Calculated properties

Q: What does HSE06 hybrid DFT give for CrHS$_2$ (R3m)?
A: The computed least direct gap is 3.23 eV.

Q: What does r2SCAN meta-GGA give for F$_6$Li$_3$Tl (P$\bar{3}$c1)?
A: The net moment is 0.00 μB per atom.

Task: estimate the an independent-particle absorption spectrum (r2SCAN+D4, shifted to HSE06's gap) result for Li$_2$S$_3$Ti (C2/m).
Answer: electronic permittivity by independent particles 8.75, long-wave birefringence by independent particles 0.327, long-wave refractive index by independent particles 2.96 and computed height of the onset of absorption above the band gap 0.36 eV

Task: estimate the r2SCAN+rVV10 result for CsOTl (P3m1).
Answer: density 7.50 g/cm³, energy above competing phases 95 meV/atom and cohesive energy 3.03 eV/atom

Task: estimate the DFT (PBEsol) result for BaRh2B2 (I4/mmm).
Answer: volume 17.0 Å³ per atom
In the lab, BaRh2B2 (I4/mmm) shows a volume of 17.24 Å³/atom (diffraction).

Task: estimate the r2SCAN+rVV10 result for (NH4)3Si4H8Cl3 (P2).
Answer: density 1.41 g/cm³, energy above competing phases 27 meV/atom and cohesive energy 3.21 eV/atom

Q: What does r2SCAN with independent particles and HSE06's gap, where absorption reaches 1 per μm give for CdSiSe2S (C2/m) (remark: 0.39 eV above the gap)?
A: The photon energy at which absorption reaches 1 per μm is 3.54 eV.

Task: estimate the r2SCAN meta-GGA result for GeLaNaS$_4$ (P2$_1$/m).
Answer: density 3.50 g/cm³ and cohesive energy 4.37 eV/atom